formula; symmetry; system; method; cell volume per atom [Å³ per atom]; observed
AlTaO4; C2/m, monoclinic; (001) in-plane biaxial strain of -1%; DFT-PBEsol; 11.6; unstrained AlTaO4 (C2/m): volume 11.73 Å³/atom (diffraction)
AuAsTe2; P3m1, trigonal; -; DFT-PBE; 32.9; -
Cs3NbO8; I-42m, tetragonal; -; MACE-MPA-0 (machine-learned potential); 20.0; -
delafossite-type CuTaN2; -; -; DFT-PBE; 12.6; volume 12.38 Å³/atom (293 K, diffraction)
ThPb2; P4/nmm, tetragonal; -; DFT-PBEsol; 30.1; -
ordered W0.5Mo0.5N; P3m1, trigonal; P3m1 ordering, 12% unlike pairs; DFT-r2SCAN; 10.1; -
MgZnO2; Cm; -2% uniaxial strain along [100]; DFT-PBE; 12.2; -
Ba2ZrSnO6; P4/mmm; -1.2% biaxial strain in the (001) plane; rigid-ion Morse (force field); 14.2; -